Calculated properties

We ran r²SCAN on a 2D form of CrOBr (chromium oxide bromide) and found that its largest spin moment on one atom is 2.896 μB. When InGa2B3N6 (P3m1) is calculated with GGA-PBE, the hole mass (harmonic mean over directions) is 0.974 m_e. When Ni3PtSi4 (Pm) is calculated with GGA-PBEsol, the theoretical band gap is 0.00 eV. When AuGaSSe (Cm) (under biaxial strain of +0.5% in the (001) plane) is calculated with PBE+D3(BJ), the volume is 21.4 Å³/atom. We ran LDA on a sheet of Nb2Se3Te (+3% biaxial strain in its plane) (remark: doubtful) and found that its work function is 5.74 eV. When Mo2Re2S7Se (P3m1) is calculated with optB88-vdW, the density of states within about 0.4 eV of the Fermi level is 0.415 states/eV per atom. When L12 LaPb3 (Pm-3m) is calculated with MACE-MPA-0 (machine-learned potential), the lowest optical phonon at the zone centre (negative if imaginary) is 46.30 cm⁻¹. We ran revPBE on BaSrIrO4 (I4mm) (strained +4.5% in shear between [100] and [001]) and found that its theoretical band gap is 0.00 eV. When Mn3Co3AsSbP (P-6) (under 7.5 GPa) is calculated with rev-vdW-DF2, the magnetic moment is 1.04 μB/atom. When Hf2TiCN2 (I4mm) (+1% biaxial strain in the (001) plane, other dimensions held) is calculated with GGA-PBEsol, the mean distance to the nearest neighbour is 2.167 Å, the shortest distance from Hf to its first shell of neighbours is 2.171 Å and the longest distance from Hf to its first shell of neighbours is 2.349 Å. We ran GGA-PBE on L12 LaPd3 (Pm-3m) (under biaxial strain of -1% in the (001) plane) (remark: without LO-TO splitting) and found that its highest zone-center phonon is 158 cm-1. We ran GGA-PBE on SrGa2 (strontium digallide) (P6/mmm) and found that its density of states within about 0.2 eV of the Fermi level is 0.461 states/eV per atom and its mean Fermi velocity is 5.199 10⁵ m/s. When Ti3Ru5 (Im-3m) (on the lattice of Ti3Fe5) is calculated with r²SCAN, the density of states within about 0.2 eV of the Fermi level is 0.646 states/eV per atom, the spin polarisation near the Fermi level is -20.60 % and the largest spin moment on one atom is 0.924 μB. When ordered Cd0.2Zn0.8Te (I-4m2) (under biaxial strain of +0.5% in the (001) plane) is calculated with LDA, the volume is 29.0 Å³/atom. We ran r²SCAN on a 2D form of ordered NbS1.5Se0.5 (biaxial in-plane strain ε = +1.2%) and found that its theoretical band gap is 0.00 eV. Experimentally, unstrained C (Fd-3m) has a volume of 5.67 Å³/atom (diffraction). We ran GGA-PBEsol on C (Fd-3m) (-0.5% biaxial strain in the (111) plane) and found that its volume is 5.6 Å³/atom. When Cs3NiF6 (P-1) is calculated with PBE+U, the largest spin moment on one atom is 2.330 μB. We ran GGA-PBEsol on CoMnO3 (R-3) (under biaxial strain of +1.6% in the (0001) plane) (remark: not the ground state) and found that its density of states within about 0.2 eV of the Fermi level is 0.796 states/eV per atom, its spin polarisation near the Fermi level is -56.84 %, its largest spin moment on one atom is 2.779 μB and its mean in-plane stress, positive in tension is 4.911 GPa. Experiment gives NdB6 (CaB6 type (D2_1), Pm-3m) at ambient pressure a = 4.12 Å. Experiment gives NdB6 (cubic, Pm-3m) at ambient pressure a density of 4.95 g/cm³ (theoretical density). We ran GGA-PBEsol on NdB6 (Pm-3m) (at 2.5 GPa) and found that its lattice constant a is 4.085 Å, its density is 5.092 g/cm³, its mean distance to the nearest neighbour is 1.824 Å and its mean distance from the Nd site to its 24 nearest neighbours is 3.001 Å. In the lab, Al0.75Ga0.25N (alloy, wurtzite, P63mc) shows a band gap of 5.25 eV (film, 300 K, deep-UV photoluminescence). When ordered Al0.75Ga0.25N (Pm-3m) (under 4 GPa) is calculated with GW (G0W0@PBE), the theoretical band gap is 3.48 eV. We ran GFN1-xTB (tight binding) on ZrSi5N8 (I-4) and found that its electron effective mass is 4.13 m_e. We ran r²SCAN on InAl5P2As4 (Pmm2) (under biaxial strain of +2.4% in the (010) plane) and found that its hole mass (harmonic mean over directions) is 0.268 m_e. When SnReSe4 (P3m1) (in the unit cell of SnReS4) is calculated with rev-vdW-DF2, the density of states within about 0.2 eV of the Fermi level is 0.619 states/eV per atom, the spin polarisation near the Fermi level is 56.56 % and the largest spin moment on one atom is 0.735 μB. When ordered AlAs0.5Sb0.5 (R3m) (under biaxial strain of +0.8% in the (10-10) plane) is calculated with GGA-PBEsol, the volume is 26.3 Å³/atom. We ran GGA-PBEsol on LaCuHf2O6 (P4/mmm) and found that its theoretical smallest direct gap is 1.107 eV. We ran GGA-PBE on ordered TiSi0.5Ge0.5 (Pmmm) and found that its formation energy is -0.48 eV/atom. When BaSrHfSnO6 (P42/mmc) (-1.5% biaxial strain in the (001) plane) is calculated with PET-MAD-S 1.6 (machine-learned potential), the energy relative to the unstrained cell is 7.779 meV/atom and the mean in-plane stress, positive in tension is -6.058 GPa. As measured, TiC (Fm-3m) at ambient pressure has a volume of 10.13 Å³/atom (diffraction). We ran MEAM (force field) on rock-salt titanium monocarbide (Fm-3m) (under 2.5 GPa) and found that its volume is 10.7 Å³/atom. We ran GGA-PBEsol on a 2D form of ZrS2 (zirconium(IV) sulfide) (biaxial in-plane strain ε = +3%) and found that its electron affinity is 5.94 eV. When CsSr4 (R-3m) is calculated with GGA-PBEsol, the volume is 57.5 Å³/atom. We ran SevenNet-l3i5+D3(BJ) (machine-learned potential) on CdZnSeTe (Pmm2) (-2.4% biaxial strain in the (100) plane, other dimensions held) and found that its energy relative to the unstrained cell is 12.75 meV/atom and its mean in-plane stress, positive in tension is -3.162 GPa. When BiGaPSb (Pmm2) is calculated with GGA-PBEsol, the volume is 26.8 Å³/atom.